Computed values

Compound & Space group & System & Theory & Remark & Result & measured \\
\hline
ε-InSe & P-6m2 & - & PBE+D3(BJ) & doubtful: the gap is so narrow that the bands may be inverted & direction-averaged hole mass mh (harmonic mean) 0.101 mₑ & InSe (gamma-rhombohedral, R3m): hole mass 0.17 m_e (along c, quoted measured value from earlier work) \\
diopside (calcium magnesium metasilicate) & - & - & PW91 & doubtful & direction-averaged hole mass mh (harmonic mean) 2.125 mₑ & - \\
rhombohedral Al4Cd2OS7 & R3m, #160 & - & DFT-LDA & - & direction-averaged hole mass mh (harmonic mean) 0.774 mₑ & - \\
trigonal AlB3Ga2N3P3 & P31m, #157 & - & DFT (r2SCAN) & - & direction-averaged hole mass mh (harmonic mean) 0.388 mₑ & - \\
Sc5AlN6 & P31m & - & DFT-LDA & - & direction-averaged hole mass mh (harmonic mean) 0.363 mₑ & - \\
cubic ordered Rb0.25Na0.75F & Pm-3m, #221 & - & DFT (PBEsol) & doubtful & direction-averaged hole mass mh (harmonic mean) 1.489 mₑ & - \\
Ga2TeSe & P-3m1 & sheet, 3 layers & optB86b-vdW & - & direction-averaged hole mass mh (harmonic mean) 1.278 mₑ & - \\
monoclinic In4S2SeTe & Pm, #6 & - & DFT-LDA & - & direction-averaged hole mass mh (harmonic mean) 0.160 mₑ & - \\
monoclinic PtS3SeSn & Pm, #6 & ultrathin sheet, thickness 1 layer & DFT-LDA & - & direction-averaged hole mass mh (harmonic mean) 0.491 mₑ & - \\
rhombohedral BiSbSeTe2 & R3m, #160 & ultrathin sheet, number of layers: 3 & PBE+D3(BJ) & doubtful: the gap is so narrow that the bands may be inverted & direction-averaged hole mass mh (harmonic mean) 0.278 mₑ & - \\
hexagonal boron arsenide & P6_3/mmc, #194 & ultrathin sheet, thickness 1 layer & rev-vdW-DF2 & - & direction-averaged hole mass mh (harmonic mean) 0.157 mₑ & - \\
tetragonal aluminum indium gallium phosphide AlIn2GaP4 & P-42m, #111 & - & DFT (PBE) & - & direction-averaged hole mass mh (harmonic mean) 0.201 mₑ; ΔH_mix relative to In3GaP4 (P-43m) and Al3GaP4 (P-43m) 9.609 meV per atom & - \\